Calculated properties

When Mg1 Se4 Tl2 (R-3m) is calculated with DFT-LDA, the cell volume per atom is 27.0 A^3/atom. When Ag3 Ga1 In2 Te6 (C2) is calculated with r²SCAN0, the cell volume per atom is 32.5 A^3/atom. We ran GGA-PBEsol on Ca1 O6 Pb2 W1 (C2/m) and found that its cell volume per atom is 14.0 A^3/atom. We ran rVV10 on Hf3 Mo1 Se5 Te3 (P3m1) and found that its cell volume per atom is 26.5 A^3/atom. We ran HSE on As1 Ge1 P1 Zn1 (Cm) and found that its cell volume per atom is 21.7 A^3/atom. When Cd3 Hg2 S8 Zn3 (P3m1) (biaxial ε∥ = -3%, (0001) plane) is calculated with r²SCAN, the cell volume per atom is 22.4 A^3/atom. When InAlPAs (R3m) (at 2 GPa) is calculated with r²SCAN, the cell volume per atom is 23.6 A^3/atom. We ran r²SCAN on Mo2TaW2N5 (P3m1) and found that its cell volume per atom is 10.3 A^3/atom. When Sb2STeSe (P2/m) is calculated with r²SCAN+D3(BJ), the cell volume per atom is 28.1 A^3/atom. We ran rev-vdW-DF2 on Bi1 Cd1 Sb1 Sn1 (Cm) and found that its cell volume per atom is 38.5 A^3/atom. We ran rVV10 on 1T-PtS2 (P-3m1) (+1.5% biaxial strain in the (10-10) plane) and found that its cell volume per atom is 19.5 A^3/atom. Measurements on unstrained PtS2 (P-3m1) find a volume of 18.26 Å³/atom (diffraction). We ran HSE on ordered Sn0.4Si0.1Ge0.5 (R3m) and found that its cell volume per atom is 27.3 A^3/atom.